Compound	Space group	Case	Method	Remark	Result	observed
Co2W	Fd-3m, No. 227	-	PET-OMat-S (machine-learned potential)	-	energy of formation 0.02 eV/atom	-
GaIn2La3	P-3m1, No. 164	+0.8% isotropic strain within the (11-20) plane	LDA	-	computed band gap 0.00 eV	-
NiCa4S6	R-3c, No. 167	-	HSE06	-	computed band gap 1.01 eV	-
Ir6FeW	P4/mmm, No. 123	-	r2SCAN	-	transverse speed of sound in a polycrystal 3.181 km/s; elastic Debye temperature 434.4 K	-
potassium pentaselenide	C2/m, No. 12	external pressure of 4 GPa	HSE06	-	lattice constant a 10.21 Å; lattice constant b 7.913 Å; lattice constant c 4.951 Å; density 4.395 g/cm³; mean distance to the nearest neighbour 2.639 Å; shortest distance from Se to its first shell of neighbours 2.354 Å	-
GaBr2	C2/m	at 3 GPa	LAK	-	onset of strong absorption (10 per μm) 3.693 eV; reflectance at 589 nm 14.20 %; refractive index at 589 nm 2.209; extinction coefficient at 589 nm 0.000; refractive index at 193 nm 2.146; extinction coefficient at 193 nm 0.993	-
K2CdSnCl6	R3	-	r2SCAN+D3(BJ)	-	mean electron mass 0.47 m_e	-
Zn2GeSiN4	I-42m, No. 121	-	HSE06	-	computed smallest direct gap 3.303 eV	-
Hg2Mn2MgTe5	Imm2, No. 44	-	HSE06	-	largest spin moment on one atom 4.513 μB	-
perovskite strontium ferrate(IV)	-	magnetic ordering: UUD	r2SCAN	-	largest spin moment on one atom 3.177 μB; energy relative to the parallel start 242.9 meV per Fe atom	SrFeO3 (perovskite, Pm-3m): ordered moment = 2.7 μB (for Fe, 77 K, helical spin structure)
Ni2Ru3La	P6/mmm, No. 191	-	MACE-MPA-0 (machine-learned potential)	-	shear modulus (Hill average) 44.83 GPa; Young's modulus (Hill average) 121.5 GPa; elastic constant C11 174.2 GPa; elastic constant C12 117.2 GPa; elastic constant C13 107.0 GPa; elastic constant C33 261.5 GPa	-
In2Sc2YN5	R3m, No. 160	-	PBEsol	-	volume 12.3 Å³/atom	-
8H-SiC	P63mc	-2.4% biaxial strain in the (11-20) plane, other dimensions held	r2SCAN	-	computed band gap 1.92 eV	unstrained SiC (8H, P63mc): band gap = 2.86 eV (indirect, exciton gap)
AlMoVGe3	Cm, No. 8	-	MACE-MPA-0 (machine-learned potential)	without LO-TO splitting	top optical phonon 306 cm-1	-
HfZr2TiO8	I4/mmm	-	MACE-MPA-0 (machine-learned potential)	-	volume 10.8 Å³/atom	-
Tl4Pt3IrSr2	P-4m2, No. 115	-	r2SCAN	-	density 12.27 g/cm³; mean distance to the nearest neighbour 2.869 Å; lattice constant a 4.507 Å; lattice constant c 11.79 Å; mean distance from the Tl site to its first shell of neighbours 2.758 Å	-
BiCa4S2Cl	I4/mmm, No. 139	-	HSE06	-	bulk modulus 44 GPa	-
HgCd2S2Te	Imm2, No. 44	-	MACE-MPA-0 (machine-learned potential)	-	volume 29.6 Å³/atom	-
C6H6N2OS2	P21, No. 4	-	SevenNet-0+D3(BJ) (machine-learned potential)	doubtful: it relaxed to a cell whose proportions differ from the given one's by over 8%	volume 10.5 Å³/atom	volume = 11.79 Å³/atom (203 K, diffraction)
Cu4YMg	F-43m, No. 216	-	LDA	-	volume 14.4 Å³/atom	-
Ba2CdO3	I4/mmm	on the lattice of Sr2CdO3	LDA	-	computed band gap 1.61 eV	-
ordered AlAs0.8Sb0.2	I-4, No. 82	-	PET-OMAD-S (machine-learned potential)	-	volume 24.0 Å³/atom	-
Bi3S3Te2	I4/mmm, No. 139	-	rev-vdW-DF2	-	energy of formation -0.13 eV/atom	-
SrMnNiGe2	C2	-	HSE06	doubtful: it includes the strain energy of another functional's geometry	energy relative to the I-4m2 order -11.45 meV/atom	-